DFT results

L10 PtFe (P4/mmm), under 1.5 GPa
functional: r2SCAN meta-GGA
net magnetization: 0.00 μB per atom
measured: PtFe (P4/mmm) at ambient pressure: net moment 1.7 μB/atom

NaZnHCl2 (Pmmm)
functional: DFT (PBEsol)
V/N: 16.8 A^3/atom

GaP (gallium phosphide) (R-3m), under 12 GPa
functional: DFT (PBE)
calculated minimum direct band gap: 1.345 eV
measured: GaP (phase not stated) at ambient pressure: smallest direct gap 2.77 eV (4 K)

Cu2O (copper(I) oxide) (Pn-3m)
functional: r2SCAN meta-GGA
V/N: 12.9 A^3/atom
measured: volume 12.96 Å³/atom (diffraction)

Pb2SSe (P4/mmm)
functional: DFT-LDA
C44: 18.43 GPa

ScAl2N3 (P6_3mc)
functional: r2SCAN meta-GGA
V/N: 11.7 A^3/atom

HfN (hafnium nitride) (Fm-3m), constrained to the NbN lattice
functional: DFT (PBEsol)
N(E) within ~0.2 eV of EF: 0.273 states/eV per atom

TaNbMo3 (R3m), +3.6% strain applied along the [1-100] axis
functional: DFT (PBE)
strain averaged over the two transverse directions: -1.208 %

In2TeSe, atomically thin sheet, biaxial strain ε∥ = +0.75%
functional: HSEsol
calculated minimum direct band gap: 1.842 eV

Si5C4Ge (Imm2), biaxially strained by -2.25% in the (001) plane
functional: r2SCAN meta-GGA
remark: doubtful
strain energy: 13.82 meV per atom

FePt3 (P4/mmm), at 1.5 GPa
functional: RPBE
N(E) within ~0.4 eV of EF: 0.870 states/eV per atom
largest atomic spin magnetic moment: 3.357 μ_B
measured: FePt3 (Pm-3m) at ambient pressure: ordered moment 3.3 μB (for Fe, neutron diffraction)

NaLaTi2O6 (Amm2), +5.4% shear strain between [010] and [001]
functional: MACE-MPA-0 (machine-learned potential)
strain energy: 6.700 meV per atom
shear stress τ: 3.414 GPa

HfRu3Nb2N6 (P3m1)
functional: DFT (PBE)
remark: doubtful: it includes the strain energy of another functional's geometry
ΔHf: -0.31 eV per atom

TaSi (Fm-3m)
functional: DFT (PBEsol)
V/N: 16.6 A^3/atom

TiW (Cmmm), +2.4% strain applied along the [001] axis
functional: DFT (PBE)
frequency of the lowest Γ-point optical mode (negative values denote imaginary frequencies): 140.1 cm-1

CdZn2SeTe2 (Cm), biaxially strained by +1.2% in the (010) plane
functional: PBE0@PBE
calculated minimum direct band gap: 2.035 eV

GeS (germanium monosulfide) (R3m), biaxially strained by +0.75% in the (0001) plane
functional: AM05
V/N: 20.1 A^3/atom
measured: unstrained GeS (Pnma): volume 20.48 Å³/atom (diffraction)

LiCrAsBr (P3m1), constrained to the LiCrAsI lattice
functional: DFT (PBE)
remark: without LO-TO splitting
highest Γ-point phonon frequency: 282 cm-1

Ba3ZrTi2O9 (Amm2), +2% biaxial (001) strain at constant perpendicular cell length
functional: HSE06+D3(BJ)-ATM
calculated band-gap energy: 3.65 eV

Mo3WS8 (Imm2)
functional: PET-OMat-S+D3(BJ) (machine-learned potential)
remark: without LO-TO splitting
highest Γ-point phonon frequency: 460 cm-1

ScAlO3 (scandium aluminate) (R32), +1.5% strain applied along the [0001] axis
functional: DFT (PBEsol)
unit-cell parameter a: 5.046 angstrom
c: 13.77 angstrom
mass per unit volume: 3.935 g/cm³
avg. NN distance rNN: 1.961 angstrom
minimum first-shell coordination distance d_min of Sc: 2.012 angstrom
first-shell Sc bond distance (max.): 2.197 angstrom
measured: unstrained ScAlO3 (perovskite, Pnma): density 4.28 g/cm³

Ta3Ti2C5 (C2/m), -0.75% uniaxial strain along [010]
functional: r2SCAN meta-GGA
N(E) within ~0.2 eV of EF: 0.285 states/eV per atom
strain energy: 1.298 meV per atom
axial stress under uniaxial loading (tensile positive): -4.994 GPa

HfPtSi (Pnma), biaxially strained by +2.4% in the (001) plane
functional: PET-MAD-S 1.6 (machine-learned potential)
V/N: 16.5 A^3/atom
measured: unstrained HfPtSi (Pnma): volume 15.91 Å³/atom (diffraction)

NbNi9Ga2 (P4/mmm)
functional: PET-OMat-S (machine-learned potential)
remark: without LO-TO splitting
highest Γ-point phonon frequency: 273 cm-1